Calculated properties

## manganese arsenide (space group #62)
WC results
density of states within about 0.4 eV of the Fermi energy: 0.629 states/eV per atom
spin polarization ratio near the Fermi energy: -36.81 %
maximum local spin moment: 1.728 μB
experimental value: MnAs (NiAs type, P63/mmc): ordered moment 3.4 μB (for Mn)

## LuSc (space group P-6m2)
PBE+U results
density of states within about 0.4 eV of the Fermi energy: 1.658 states/eV per atom

## titanium (space group #225)
LAK results
density of states within about 0.4 eV of the Fermi energy: 1.517 states/eV per atom
polarization-averaged intraband plasma energy: 5.104 eV
directionally averaged resistivity–mean free path product: 6.950 10⁻¹⁶ Ω m²
experimental value: Ti (P63/mmc): plasma energy 2.52 eV (Drude fit by eye to infrared optical constants)

## CoRh intermetallic (space group #129), SL with (m, n) = (4, 4)
PBE results
density of states within about 0.4 eV of the Fermi energy: 1.393 states/eV per atom
spin polarization ratio near the Fermi energy: -27.86 %
maximum local spin moment: 1.756 μB

## ZrRu3C (zirconium ruthenium carbide) (space group #221)
PBE results
density of states within about 0.4 eV of the Fermi energy: 0.351 states/eV per atom

## TiVO4 (space group P-421m), 2 + 2 superlattice
PBE results
density of states within about 0.4 eV of the Fermi energy: 0.388 states/eV per atom
spin polarization ratio near the Fermi energy: 86.70 %
maximum local spin moment: 0.826 μB

## TiGeSi (space group F222)
LDA results
density of states within about 0.4 eV of the Fermi energy: 0.373 states/eV per atom

## AgAuNbTaSc2 (space group #8), SL with (m, n) = (1, 1)
r2SCAN results
density of states within about 0.4 eV of the Fermi energy: 0.675 states/eV per atom

## C15 Ir2Ca (space group #227)
r2SCAN results
density of states within about 0.4 eV of the Fermi energy: 0.813 states/eV per atom

## MoWRe6 (space group P-6m2), 2 + 2 superlattice
LDA results
density of states within about 0.4 eV of the Fermi energy: 0.985 states/eV per atom

## FeCoPdNi intermetallic (space group #47)
LDA results
density of states within about 0.4 eV of the Fermi energy: 0.889 states/eV per atom
spin polarization ratio near the Fermi energy: -50.27 %
maximum local spin moment: 2.744 μB

## TaNbW4 intermetallic (space group #65), SL with (m, n) = (1, 1)
PW91 results
density of states within about 0.4 eV of the Fermi energy: 0.477 states/eV per atom

## Ti2TaNbCu4 intermetallic (space group #123)
LDA results
remark: doubtful
density of states within about 0.4 eV of the Fermi energy: 0.990 states/eV per atom

## TiCrN2 (titanium chromium nitride) (space group #123)
PBE results
density of states within about 0.4 eV of the Fermi energy: 0.406 states/eV per atom
spin polarization ratio near the Fermi energy: 1.59 %
maximum local spin moment: 2.416 μB

## RhNiCu intermetallic (space group #156)
PBEsol results
density of states within about 0.4 eV of the Fermi energy: 1.206 states/eV per atom
spin polarization ratio near the Fermi energy: -27.65 %
maximum local spin moment: 0.621 μB

## Hf2CN (space group #123), SL with (m, n) = (3, 3)
PBE results
density of states within about 0.4 eV of the Fermi energy: 0.231 states/eV per atom